Simulation summary

| crystal | space group | system | expt. | functional | remark | result |
|---|---|---|---|---|---|---|
| cubic BaCd4La | #216 | on the lattice of BaMg4La | - | HSE12 | - | density of states N(E) averaged over approximately EF ± 0.2 eV 0.608 states/eV per atom |
| rhombohedral PtNi | #166 | - | Ni0.5Pt0.5 (alloy, Fm-3m): ordered moment 0.28 μB (for Ni, magnetic diffuse neutron scattering) | PBEsol+SOC | - | density of states N(E) averaged over approximately EF ± 0.2 eV 1.518 states/eV per atom; maximum atom-resolved spin moment 0.750 μB; max. abs. orbital moment on a single atom 0.054 μB |
| cubic IrAgCuGa | #216 | - | - | LDA | - | density of states N(E) averaged over approximately EF ± 0.2 eV 0.358 states/eV per atom; ⟨vF⟩ 7.535 10⁵ m/s |
| B19 MoPt | - | - | - | r2SCAN+rVV10 | - | density of states N(E) averaged over approximately EF ± 0.2 eV 0.660 states/eV per atom; ⟨vF⟩ 3.991 10⁵ m/s |
| LaIrAl3 | I4mm | - | - | LDA | - | density of states N(E) averaged over approximately EF ± 0.2 eV 0.606 states/eV per atom |
| tetragonal CaHfPt2Sn | #119 | on the lattice of CaTiPt2Sn | - | PBEsol | - | density of states N(E) averaged over approximately EF ± 0.2 eV 0.568 states/eV per atom |
| tetragonal LaAgMgGa4 | #123 | - | - | LDA (VWN) | - | density of states N(E) averaged over approximately EF ± 0.2 eV 0.463 states/eV per atom |
| hexagonal Mg2ZnAl | #194 | - | - | MS-PBEl | - | density of states N(E) averaged over approximately EF ± 0.2 eV 0.351 states/eV per atom |
| Cu3Au-type NbIr3 | - | +3% uniaxial strain along [111] | - | r2SCAN | - | density of states N(E) averaged over approximately EF ± 0.2 eV 0.362 states/eV per atom; ⟨vF⟩ 6.371 10⁵ m/s; energy relative to the unstrained structure 24.50 meV atom⁻¹; applied uniaxial stress (σ > 0 for tension) 17.18 GPa |
| cubic MgPtCuSn | #216 | - | - | PBEsol | - | density of states N(E) averaged over approximately EF ± 0.2 eV 0.257 states/eV per atom; ⟨vF⟩ 10.73 10⁵ m/s |
| trigonal TiSnSe4 | #164 | - | - | rev-vdW-DF2 | - | density of states N(E) averaged over approximately EF ± 0.2 eV 0.183 states/eV per atom; isotropic shear modulus μ (Hill approximation) 19.41 GPa; Hill-averaged Young's modulus 49.05 GPa; C11 106.4 GPa; C12 26.98 GPa; C13 15.70 GPa |
| orthorhombic LuNi4Sn | #65 | - | - | LDA+U+SOC | - | density of states N(E) averaged over approximately EF ± 0.2 eV 0.741 states/eV per atom |
| tetragonal Ir3CuAl4 | #123 | - | - | optPBE-vdW | - | density of states N(E) averaged over approximately EF ± 0.2 eV 0.233 states/eV per atom |
| tetragonal LaScGa2 | #123 | - | - | mBEEF | - | density of states N(E) averaged over approximately EF ± 0.2 eV 0.586 states/eV per atom; ⟨vF⟩ 3.991 10⁵ m/s |
| L10 VPt | - | +2% uniaxial strain along [001], other dimensions held | - | HSE06 | - | density of states N(E) averaged over approximately EF ± 0.2 eV 0.427 states/eV per atom; ⟨vF⟩ 6.995 10⁵ m/s; energy relative to the unstrained structure 7.422 meV atom⁻¹; applied uniaxial stress (σ > 0 for tension) 8.920 GPa |
| LaIrGe3 | I4mm | - | - | vdW-DF-C09 | - | density of states N(E) averaged over approximately EF ± 0.2 eV 0.312 states/eV per atom |
| YHfP2 | R-3m | - | - | LDA | - | density of states N(E) averaged over approximately EF ± 0.2 eV 0.349 states/eV per atom; ⟨vF⟩ 6.880 10⁵ m/s |
| orthorhombic NiCuAl | #44 | on the lattice of PtCuAl | - | LDA | - | density of states N(E) averaged over approximately EF ± 0.2 eV 0.483 states/eV per atom; ⟨vF⟩ 6.216 10⁵ m/s |
| trigonal ordered GeS0.5Se0.5Te | #156 | - | - | BEEF-vdW | - | density of states N(E) averaged over approximately EF ± 0.2 eV 0.763 states/eV per atom |
| hexagonal Cu3Sn | #194 | +1.5% biaxial strain in the (11-20) plane | - | r2SCAN+rVV10 | doubtful | density of states N(E) averaged over approximately EF ± 0.2 eV 0.277 states/eV per atom |
| trigonal ReWSe3Te | #156 | - | - | PBEsol+SOC | - | density of states N(E) averaged over approximately EF ± 0.2 eV 0.460 states/eV per atom |
| hexagonal Ga2C | #194 | - | - | PBEsol | - | density of states N(E) averaged over approximately EF ± 0.2 eV 0.097 states/eV per atom |
| cubic FeAl | #221 | - | ordered moment 0 μB (for Fe) | PBEsol | - | density of states N(E) averaged over approximately EF ± 0.2 eV 1.111 states/eV per atom; ⟨vF⟩ 3.108 10⁵ m/s; near-EF spin polarization -74.70 %; maximum atom-resolved spin moment 0.727 μB |
| cubic Ir7Cu | #225 | on the lattice of Pt7Cu | - | HSE12+SOC | doubtful | density of states N(E) averaged over approximately EF ± 0.2 eV 0.697 states/eV per atom |
| MoPtAl2 | P4/mmm | on the lattice of MoCuAl2 | - | HISS | - | density of states N(E) averaged over approximately EF ± 0.2 eV 0.190 states/eV per atom; ⟨vF⟩ 5.855 10⁵ m/s |
| Ca2PdCuP2 | P-6m2 | - | - | PBEsol+SOC | - | density of states N(E) averaged over approximately EF ± 0.2 eV 0.236 states/eV per atom |
| Ti4As5 | I4/m | - | - | HSE06 | - | density of states N(E) averaged over approximately EF ± 0.2 eV 0.287 states/eV per atom |
| orthorhombic W2IrNi | #25 | +1.5% uniaxial strain along [100] | - | HSE06 | - | density of states N(E) averaged over approximately EF ± 0.2 eV 0.473 states/eV per atom; ⟨vF⟩ 5.468 10⁵ m/s; energy relative to the unstrained structure 4.483 meV atom⁻¹; applied uniaxial stress (σ > 0 for tension) 6.840 GPa |
| tetragonal Ba2As | #139 | +1.5% biaxial strain in the (100) plane | - | HSE06 | - | density of states N(E) averaged over approximately EF ± 0.2 eV 0.359 states/eV per atom; energy relative to the unstrained structure 3.732 meV atom⁻¹; mean biaxial stress (tension positive) 1.062 GPa |
| orthorhombic Mo2PtPd3 | #25 | - | - | optB88-vdW | - | density of states N(E) averaged over approximately EF ± 0.2 eV 0.703 states/eV per atom |
| tetragonal Ta3ZrW2 | #123 | +1% uniaxial strain along [001] | - | r2SCAN+SOC | - | density of states N(E) averaged over approximately EF ± 0.2 eV 0.907 states/eV per atom; energy relative to the unstrained structure 0.947 meV atom⁻¹; applied uniaxial stress (σ > 0 for tension) 1.789 GPa |
| tetragonal Ti2MoAu | #123 | - | - | r2SCAN+SOC | - | density of states N(E) averaged over approximately EF ± 0.2 eV 0.786 states/eV per atom; ⟨vF⟩ 3.138 10⁵ m/s |